{"compound": "NbPS", "space_group": "Immm", "expt.": "volume = 16.08 Å³/atom (diffraction)", "method": "HSE06", "cell volume per atom [Å³ per atom]": 16.0}
{"compound": "(SBrF2)(AsF6)", "space_group": "P1", "method": "r2SCAN+D4", "volumetric mass density [g cm⁻³]": 3.26, "energy above the lowest-energy combination of other phases [meV per atom]": 16}
{"compound": "KBiCl2F6", "space_group": "P63/mmc", "method": "r2SCAN", "formation energy from the elements [eV/atom]": -1.91}
{"compound": "MgAgAs-type AuErSn", "method": "r2SCAN+rVV10", "volumetric mass density [g cm⁻³]": 11.08}
{"compound": "CsPtF3", "space_group": "Pm-3m", "method": "r2SCAN", "largest atom-resolved magnetic moment [μ_B]": 1.09, "saturation magnetization [T]": 0.00, "energetic preference for ferromagnetism over the lowest-lying alternative ordering [meV per magnetic atom]": -274}
{"compound": "RbHSe (rubidium hydrogen selenide)", "space_group": "P4/nmm", "method": "r2SCAN", "r2SCAN high-frequency relative permittivity": 3.18}
{"compound": "1T-CCl2Sc2", "space_group": "P-3m1", "method": "r2SCAN+rVV10", "calculated smallest direct band-gap energy Eg,dir [eV]": 1.41}
{"compound": "ZrO2 (zirconia)", "space_group": "P42/nmc", "expt.": "Young's modulus = 200 GPa (tetragonal (Y-TZP), ceramic, yttria-stabilised); ZrO2 (baddeleyite, P21/c): shear modulus = 97 GPa", "method": "r2SCAN", "shear elastic modulus [GPa]": 71, "Young's modulus E [GPa]": 188}
{"compound": "HfAl2", "space_group": "Fd-3m", "method": "r2SCAN", "bulk modulus B [GPa]": 128}
{"compound": "LaOs4B4", "space_group": "F-43m", "method": "PBE", "net spin moment [μ_B/atom]": 0.00}
{"compound": "AcCuSn", "space_group": "P-6m2", "method": "r2SCAN", "formation energy from the elements [eV/atom]": -0.60}
{"compound": "Mn2NiO6Rb2", "space_group": "C2/m", "method": "r2SCAN", "energy above the lowest-energy combination of other phases [meV per atom]": 25}
{"compound": "Ta5IrB2", "space_group": "I4/mcm", "method": "PBE", "volumetric mass density [g cm⁻³]": 15.83, "energy above the lowest-energy combination of other phases [meV per atom]": 131, "cohesive energy [eV/atom]": 8.09, "DOS(EF) [per eV per atom]": 0.57}
{"compound": "Au3Se2Tl", "space_group": "P-3m1", "method": "HSE06", "calculated electronic band gap [eV]": 1.20}
{"compound": "Mn3Br8", "space_group": "R-3m", "method": "r2SCAN+rVV10", "largest atom-resolved magnetic moment [μ_B]": 4.08, "saturation magnetization [T]": 0.52, "magnitude of the spin polarisation of the Fermi-level density of states [%]": 100, "energetic preference for ferromagnetism over the lowest-lying alternative ordering [meV per magnetic atom]": 9.9}
{"compound": "YCuS2", "space_group": "Pnma", "method": "HSE06", "calculated smallest direct band-gap energy Eg,dir [eV]": 2.74}